DFT-r2SCAN gives CsCl-type AlCo a V/N of 11.3 Å3/atom.

PET-OMat-S (machine-learned potential) gives intermetallic RuSn$_{8}$ in P$\bar{6}$2m, hexagonal a bulk modulus K of 46 GPa.

r²SCAN+D3(BJ)-ATM predicts that C$_{3}$H$_{9}$ClSn in P2$_{1}$/m, monoclinic (remark: doubtful) has a m$_{h}$* (harmonic average over directions) of 3.230 mₑ.

DFT-HSE06 gives intermetallic RhPt$_{8}$ in I4/mmm, tetragonal (under uniaxial strain of +0.75% in the [001] direction) a calculated band gap of 0.00 eV.

DFT-r2SCAN gives the cobalt palladium silicide Co$_{2}$PdSi$_{2}$ in P4/mbm, tetragonal (under biaxial strain of -2.4% in the (100) plane) an average DOS within approximately ±0.2 eV of the Fermi level of 0.489 states/eV per atom, an E$_{strained}$ − E$_{unstrained}$ of 17.78 meV/atom and an average in-plane normal stress (+ tensile, − compressive) of -10.70 GPa.

PET-OMAD-S (machine-learned potential) predicts that CuAgZnBr4 in P1 (P1 order with 50% unlike pairs) has an energy relative to the ordered P222 structure of 18.18 meV/atom.

DFT-PBEsol predicts that the sodium yttrium oxide NaYO$_{2}$ in P6$_{3}$/mmc, hexagonal (at 10 GPa) has a cell parameter a of 3.296 Å, a c-axis length of 10.72 Å, a density of 4.738 g/cc, an average distance from each atom to its closest neighbor of 2.282 Å and an average of the 6 shortest interatomic distances from the Na site of 2.431 Å.

DFT-r2SCAN predicts that intermetallic Co$_{3}$Ni$_{5}$ in P4/mmm, tetragonal (at the lattice parameters of Co$_{3}$Cu$_{5}$) has a magnetization M of 1.15 μ_B/atom.

rVV10 predicts that C$_{8}$H$_{2}$Cl$_{4}$O$_{4}$ in C2/m, monoclinic has an E$_{f}$ of -0.54 eV atom⁻¹.

HSE12 predicts that C$_{6}$F$_{4}$I$_{2}$ in P2$_{1}$/c, monoclinic (at 1 GPa) has a calculated minimum direct band gap of 4.398 eV.

TASK gives CuGaO$_{6}$Si$_{2}$ in R3, rhombohedral (under biaxial strain of +2% in the (0001) plane) a calculated minimum direct band gap of 1.386 eV.

DFT-r2SCAN gives monoclinic Zr2NbWN4 in C2/m a density of 9.560 g/cc, an average distance from each atom to its closest neighbor of 2.209 Å, a cell parameter a of 10.40 Å, a b lattice parameter of 3.164 Å, a c-axis length of 5.536 Å and an angle between the a and c axes of the conventional cell of 100.6 deg.

DFT-PBEsol gives Al$_{2}$B$_{2}$NP$_{3}$ in P3m1, trigonal a Debye temperature derived from elastic moduli of 696.6 K.

DFT-PBEsol gives Ga$_{2}$In$_{2}$SeTe$_{3}$ in R3m, rhombohedral (under biaxial strain of -1.2% in the (0001) plane) (remark: doubtful) an average DOS within approximately ±0.2 eV of the Fermi level of 0.366 states/eV per atom and an E$_{strained}$ − E$_{unstrained}$ of 1.619 meV/atom.

vdW-DF-C09 predicts that intermetallic Rh$_{3}$NiAl$_{6}$ in Amm2, orthorhombic (at 12 GPa) has an average DOS within approximately ±0.2 eV of the Fermi level of 0.422 states/eV per atom.

evGW0@r²SCAN predicts that the silver zirconium fluoride Ag$_{7}$Zr$_{6}$F$_{31}$ in R$\bar{3}$, rhombohedral has a calculated band gap of 6.30 eV.

DFT-PBEsol gives the sodium nickel tin oxide Na$_{2}$NiSnO$_{4}$ in P2/m, monoclinic (120° magnetic spiral) a maximum atom-resolved spin moment of 1.518 μB and a ΔE with respect to the FM-start solution of -11.69 meV per Ni atom.

DFT (LDA) gives 2H-WTe2 in P63/mmc (at 2 GPa) (remark: doubtful) a m$_{h}$* (harmonic average over directions) of 1.249 mₑ.

DFT-PBEsol predicts that FeIr3 in I4/mmm has an E$_{f}$ of -0.04 eV atom⁻¹.

DD-RSH-CAM gives the lead scandium bismuth oxide Pb$_{2}$ScBiO$_{6}$ in Fm$\bar{3}$m, cubic a calculated minimum direct band gap of 4.353 eV.

DFT-r2SCAN gives BaSCl in C2/m (remark: doubtful) a m$_{h}$* (harmonic average over directions) of 3.594 mₑ.

DFT-PBEsol predicts that Nb2AgO6 in P-1 has a refractive index at a wavelength of 193 nm of 1.873 and a k at 193 nm of 1.219.

r²SCAN+SOC predicts that the calcium tin sulfide CaSnS$_{3}$ in Cmcm, orthorhombic has a V/N of 21.7 Å3/atom.

DFT-r2SCAN gives monoclinic Rb2AsGeH in P21/m an E$_{f}$ of -0.39 eV atom⁻¹.

DFT (LDA) predicts that hexagonal Ge$_{3}$Mn$_{5}$ has an average DOS within approximately ±0.4 eV of the Fermi level of 1.028 states/eV per atom, a degree of spin polarisation around E$_{F}$ of -1.47 % and a maximum atom-resolved spin moment of 2.706 μB. In experiments on it, the ordered moment is 2.82 μB (hexagonal D8_8 (Mn5Si3 type), single crystal, for Mn, 2 K, isothermal dc magnetization).

DFT-r2SCAN gives intermetallic Ca$_{2}$Co$_{2}$Cu in Immm, orthorhombic (remark: doubtful: the cell isn't fully relaxed) an average DOS within approximately ±0.2 eV of the Fermi level of 0.827 states/eV per atom, a degree of spin polarisation around E$_{F}$ of -47.66 % and a maximum atom-resolved spin moment of 1.825 μB.

DFT-PBEsol gives the barium cobalt platinum nitride Ba$_{2}$CoPtN in P4/mmm, tetragonal (remark: not the ground state; doubtful) a bulk modulus K of 77 GPa.

DFT-r2SCAN gives the barium bismuth gallium oxide BaBi$_{2}$Ga$_{2}$O$_{7}$ in R32, rhombohedral (at the lattice parameters of BaBi$_{2}$Al$_{2}$O$_{7}$) an electron band mass of 0.85 mₑ.

SCAN gives the hafnium platinum sulfide Hf$_{2}$PtS$_{6}$ in R$\bar{3}$, rhombohedral a m$_{h}$* (harmonic average over directions) of 0.579 mₑ.

r²SCAN+rVV10 predicts that intermetallic RuRh$_{2}$Al$_{3}$ in P$\bar{3}$m1, trigonal (at the lattice parameters of RuNi$_{2}$Al$_{3}$) has an average DOS within approximately ±0.2 eV of the Fermi level of 0.168 states/eV per atom.

DFT-HSE06 predicts that the potassium tantalum bromide K$_{2}$TaBr$_{6}$ in Fm$\bar{3}$m, cubic (under uniaxial strain of -1.2% in the [110] direction) (remark: doubtful: the cells may be in different spin or electronic states, so their differences needn't come from the stated change) has a V/N of 33.1 Å3/atom.

SCAN gives Pb$_{8}$S$_{3}$Se$_{4}$Te in P4/mmm, tetragonal a calculated minimum direct band gap of 0.232 eV.